Simulation summary

Within r²SCAN, O6SbScZn2 (R3, no. 146) (+1.2% [0001] uniaxial strain) is found to have a volume of 11.2 Å³/atom.
Pd2In3 intermetallic (P-3m1, no. 164) (+1.2% [0001] uniaxial strain) was studied in GGA-PBEsol, where its density of states within about 0.2 eV of the Fermi level equals 0.293 states/eV per atom and its uniaxial stress, positive in tension equals 1.578 GPa.
NbRu7 intermetallic (Fmm2, no. 42) was studied in GGA-PBEsol, where its density of states within about 0.2 eV of the Fermi level equals 0.864 states/eV per atom, its shear modulus (Hill average) equals 181.3 GPa, its Young's modulus (Hill average) equals 457.5 GPa, its Poisson's ratio (Hill average) equals 0.262, its longitudinal speed of sound in a polycrystal equals 6.827 km/s and its transverse speed of sound in a polycrystal equals 3.877 km/s.
TaAu5 (P4/mmm) was studied in r²SCAN, where its density of states within about 0.2 eV of the Fermi level equals 0.422 states/eV per atom, its Drude plasma energy (mean over directions) equals 6.000 eV, its Drude plasma energy (in the basal plane) equals 6.450 eV, its Drude plasma energy (along c) equals 4.979 eV, its resistivity times mean free path, ρλ (mean over directions) equals 10.89 10⁻¹⁶ Ω m² and its resistivity times mean free path, ρλ (in the basal plane) equals 9.234 10⁻¹⁶ Ω m².
Sr2PdAuN (strontium palladium gold nitride) (P4/mmm, no. 123) was studied in MS-B86bl, where its volume equals 23.0 Å³/atom.
Cu2TeI6 (R-3) was studied in r²SCAN+rVV10+SOC, where its volume equals 35.0 Å³/atom.
F2O2Pd (P-1, no. 2) was studied in DD-r²SCANH, where its calculated band gap equals 2.39 eV.
Cd2Hg2ZnS5 (cadmium mercury zinc sulfide) (I-4m2, no. 119) (-1.5% equibiaxial strain in (001)) was studied in PET-OMat-S (machine-learned potential) (remark: without LO-TO splitting), where its highest zone-center phonon equals 284 cm-1.
Within PBEsol+DMFT, V2Ru2PtAu3 (Fmmm) is found to have a largest lasting moment of a d shell in the paramagnet of 0.975 μB, a largest instantaneous moment of a d shell of 2.105 μB and a mass enhancement of the quasiparticles of 1.800.
NaAg3HfS4 (sodium silver hafnium sulfide) (P-43m, no. 215) was studied in MACE-MPA-0+D3(BJ) (machine-learned potential), where its volume equals 24.5 Å³/atom.
KLi2LaAs2 (potassium lithium lanthanum arsenide) (C2/m, no. 12) was studied in r²SCAN, where its volume equals 24.8 Å³/atom.
RbYS2 (rubidium yttrium sulfide) (P-3m1, no. 164) was studied in HSE, where its calculated band gap equals 3.44 eV. Measurements on RbYS2 (R-3m) find an optical gap of 4.04 eV (at room temperature, from photoluminescence excitation spectra, on an Eu-doped single crystal).
CoSi (cobalt silicide) (Pnma, no. 62) (+1% [010] uniaxial strain) was studied in GGA-PBEsol, where its lowest optical phonon at the zone centre (negative if imaginary) equals 144.8 cm⁻¹.
RuPtAgAl intermetallic (F-43m, no. 216) was studied in HSE, where its density of states within about 0.2 eV of the Fermi level equals 0.625 states/eV per atom, its mean Fermi velocity equals 5.669 10⁵ m/s, its shear modulus (Hill average) equals 62.42 GPa, its Young's modulus (Hill average) equals 169.5 GPa, its elastic constant C11 equals 250.0 GPa and its elastic constant C12 equals 172.7 GPa.
Within r²SCAN, BiO2 (bismuth oxide) (C2/c, no. 15) (uniaxial [001] strain of +3%, laterally clamped) is found to have an energy relative to the unstrained cell of 6.665 meV/atom and a uniaxial stress, positive in tension of 4.876 GPa.
CaO6SiTe (P-6c2, no. 188) (+4.5% [0001] uniaxial strain) was studied in SevenNet-0 (machine-learned potential), where its energy relative to the unstrained cell equals 9.461 meV/atom and its uniaxial stress, positive in tension equals 5.353 GPa.
Within HSE, Ta2TiCo9 (P-3m1) is found to have a formation energy of 0.20 eV/atom.
VZrSnSe6 (vanadium zirconium tin selenide) (R3, no. 146) was studied in rVV10, where its lowest optical phonon at the zone centre (negative if imaginary) equals 48.48 cm⁻¹.
Within LAK, MgSe2TeZn2 (P3m1, no. 156) is found to have a volume of 26.9 Å³/atom.
Within r²SCAN, Eu4SSe2Te (Cmmm) is found to have a longitudinal speed of sound in a polycrystal of 3.673 km/s, a transverse speed of sound in a polycrystal of 2.235 km/s and an elastic Debye temperature of 238.3 K.
Within HSE, post-perovskite CaO3Sn (remark: doubtful: it includes the strain energy of another functional's geometry) is found to have an energy relative to the R-3 structure of 37.89 meV/atom.
Within PBEsol+DMFT, HfMgN4TiZn (P2/m, no. 10) is found to have a largest lasting moment of a d shell in the paramagnet of 0.023 μB and a largest instantaneous moment of a d shell of 1.296 μB.
CdHg3O4 (cadmium mercury oxide) (Pm, no. 6) (ε_biax = +2% in the (010) plane, all other strains zero) was studied in rVV10 (remark: without LO-TO splitting), where its highest zone-center phonon equals 517 cm-1.
Al2InNP2 (I-4m2, no. 119) was studied in GGA-PBEsol (remark: without LO-TO splitting), where its highest zone-center phonon equals 484 cm-1.
Within GGA-PBEsol, NiAu2CuSn2 intermetallic (Immm, no. 71) (+0.75% [001] uniaxial strain) (remark: without LO-TO splitting) is found to have a highest zone-center phonon of 192 cm-1.
ZrGa2Al (I-4m2) was studied in SCAN+rVV10, where its density of states within about 0.2 eV of the Fermi level equals 0.269 states/eV per atom and its mean Fermi velocity equals 7.615 10⁵ m/s.
LaCu2Zn2 intermetallic (I4/mmm, no. 139) was studied in r²SCAN, where its lowest optical phonon at the zone centre (negative if imaginary) equals 88.46 cm⁻¹.
Within TM, GaIn4N5 (I-4m2) is found to have a volume of 14.7 Å³/atom.
CaMg2S3 (calcium magnesium sulfide) (Immm, no. 71) was studied in MS-B86bl (remark: doubtful), where its electron effective mass equals 0.47 m_e.
SSe2Sn4Te (R3m, no. 160) was studied in PET-OMAD-S (machine-learned potential), where its elastic constant C44 equals 44.55 GPa, its Poisson's ratio (Hill average) equals 0.301, its longitudinal speed of sound in a polycrystal equals 3.692 km/s, its transverse speed of sound in a polycrystal equals 1.968 km/s and its elastic Debye temperature equals 219.1 K.
InGa4As2Sb3 (R3m) (-0.75% uniaxial strain along [0001]) was studied in r²SCAN, where its volume equals 27.4 Å³/atom.
Within WC, YZrCu2Ga2 (P-6m2) is found to have a density of states within about 0.2 eV of the Fermi level of 0.794 states/eV per atom.